Task: estimate the GGA-PBE result for Ba2TiSnO6 (space group P4/mmm) (+3% biaxial strain in the (001) plane).
Answer: strain perpendicular to the (001) plane -1.835 %

Q: What does PW91 give for BePbAs₂ (space group R3m) (-3.6% uniaxial strain parallel to [112̄0])?
A: The density of states within about 0.2 eV of the Fermi energy is 0.141 states/eV per atom.

Q: What does GGA-PBEsol give for PbTiO₃ (space group Amm2)?
A: The theoretical direct gap E_g,dir is 2.117 eV.

Task: estimate the MS2 result for HgZnSiSe₄ (space group I4̄).
Answer: theoretical direct gap E_g,dir 1.613 eV

Task: estimate the LDA (VWN) result for 312 MAX phase Ti₃C₂Ge.
Answer: density of states within about 0.4 eV of the Fermi energy 0.318 states/eV per atom

Q: What does r²SCAN give for Ti₂NbCo₄Al₅ (space group Pm) ((100) biaxial strain, ε = -0.75%)?
A: The theoretical electronic band gap is 0.00 eV.

Q: What does LDA give for Na₂Ti₃Cl₈ (space group R3̄m) (remark: doubtful: it includes the strain energy of another functional's geometry)?
A: The E_form is -1.64 eV atom⁻¹.

Q: What does PET-OMat-S (machine-learned potential) give for NbRu (space group P4/mmm)?
A: The V/N is 16.1 Å³ per atom.
Measurements on it find a volume of 15.21 Å³/atom (diffraction).